Computed values

We ran PBE on zinc-blende copper(I) fluoride and found that its calculated band gap is 0.00 eV.
When tetragonal thallium monosulfide (space group I4/mcm) is calculated with r²SCAN0, the calculated least direct gap is 2.47 eV. When TlS (TlS II, α-NaFeO2 type, R-3m) is measured, the optical gap is 1.0 eV (298 K, high-pressure phase retained at ambient pressure, uncertainty 0.1 eV, optical absorption).
We ran r2SCAN on In4Te3 (tetraindium tritelluride) (space group Pnnm) and found that its energy of formation is -0.40 eV/atom. In the lab, it shows a formation enthalpy of -235.5 kJ/mol (powder, 298.15 K, bomb calorimetry of the reaction with Te to InTe).
We ran AM05 on rock-salt sodium bromide (space group Fm-3m) and found that its volume is 27.2 Å³/atom. Measurements on NaBr (Fm-3m) find a volume of 26.65 Å³/atom (305 K, diffraction).
When SrHI3O9 (space group P21/c) is calculated with HSE06, the calculated least direct gap is 4.75 eV.
When PrNi (space group Cmcm) is calculated with r²SCANh, the energy of formation is -0.24 eV/atom. As measured, it has a formation enthalpy of -56.2 kJ/mol (by direct synthesis calorimetry).
When CuAs2O4 (space group P42/mbc) is calculated with vdW-DF2, the isotropic shear modulus is 10.5 GPa, the isotropic Young's modulus is 27.6 GPa, the isotropic Poisson's ratio is 0.319, the elastic constant C11 is 24.2 GPa, the elastic constant C12 is 20.2 GPa and the elastic constant C13 is 13.3 GPa.
When half-Heusler titanium nickel tin is calculated with r2SCAN, the isotropic shear modulus is 76.2 GPa, the isotropic Young's modulus is 193 GPa, the elastic constant C11 is 246 GPa, the elastic constant C12 is 82.0 GPa, the elastic constant C13 is 82.0 GPa and the elastic constant C33 is 246 GPa. When TiNiSn (F-43m) is measured, the shear modulus is 67.5 GPa (half-Heusler, isotropic polycrystal, printed as c44, RUS) and the Young's modulus is 171.6 GPa.
When Li2ZnGe (space group F-43m) is calculated with LAK, the energy of formation is -0.29 eV/atom.
When cubic Laves phase Fe2Gd is calculated with r2SCAN, the volume is 16.8 Å³/atom.
We ran HSE06+D3 on rhombohedral antimony telluride (space group R-3m) and found that its lattice constant a is 4.202 Å and its lattice constant c is 29.849 Å. In experiments on it, a = 4.258, c = 30.516 Å (tellurantimony).
We ran rVV10 on AgYbGe (space group P-62m) and found that its volume is 21.4 Å³/atom. As measured, it has a volume of 19.81 Å³/atom (diffraction).